DFT results

We ran GGA-PBE on ScFe4Be8 in I4/mmm, no. 139 and found that its E_f is -0.08 eV/atom. When Tm4RuHg2Tl in P4/mmm, no. 123 is calculated with GGA-PBEsol, the E_f is -0.46 eV/atom. When BaGeF6 in R-3m, no. 166 is calculated with r²SCAN, the E_f is -3.37 eV/atom. When C15 LaRu2 in Fd-3m is calculated with r²SCAN, the E_f is -0.10 eV/atom. When Sc3Ga5O12 in Ia-3d is calculated with r²SCAN, the E_f is -2.70 eV/atom. We ran r²SCAN on Co2MnO6 in C2/m and found that its E_f is -1.38 eV/atom. When La3Zn2Sb3O14 in R-3m, no. 166 is calculated with r²SCAN, the E_f is -2.42 eV/atom. We ran r²SCAN on CaPrNi2O6 in R32 and found that its E_f is -2.15 eV/atom. When Li2CaSn in Fm-3m, no. 225 is calculated with r²SCAN, the E_f is -0.58 eV/atom. We ran r²SCAN on ZrTi2Ta in C2/m, no. 12 and found that its E_f is 0.17 eV/atom. When CsCaLuF6 in F-43m, no. 216 is calculated with r²SCAN, the E_f is -3.99 eV/atom. When LiSb in P4/mmm, no. 123 is calculated with r²SCAN, the E_f is -0.45 eV/atom. We ran r²SCAN on HgZrF6 in R-3, no. 148 and found that its E_f is -3.08 eV/atom. When CuZn2GaS4 in I-4, no. 82 is calculated with r²SCAN, the E_f is -0.84 eV/atom. When Li2AuAlAs2 in Ibam, no. 72 is calculated with r2SCAN+rVV10, the E_f is -0.55 eV/atom. When NiGe in P4/nmm is calculated with r²SCAN, the E_f is -0.14 eV/atom. When SbAsO4 in P21/m, no. 11 is calculated with HSE06+D3, the E_f is -1.29 eV/atom. When Sc3Al2C2PO2 in R-3m is calculated with r²SCAN, the E_f is -1.79 eV/atom. When K2HgF2 in I4/mmm, no. 139 is calculated with r2SCAN+rVV10, the E_f is -2.25 eV/atom. When Cu3MgS8 in C2/m, no. 12 is calculated with r²SCAN, the E_f is -0.38 eV/atom. When K3SnS3 in R-3 is calculated with r2SCAN+rVV10, the E_f is -1.21 eV/atom. When LaCoO3 in R-3c is calculated with r2SCAN+U, the E_f is -2.55 eV/atom. As measured, it has a formation enthalpy of -1232 kJ/mol (powder, 298.15 K, acid solution calorimetry). We ran r²SCAN on rhombohedral BaBiO3 in R-3, no. 148 and found that its E_f is -1.99 eV/atom. We ran r²SCAN on TiCrB4 in Immm, no. 71 and found that its E_f is -0.71 eV/atom.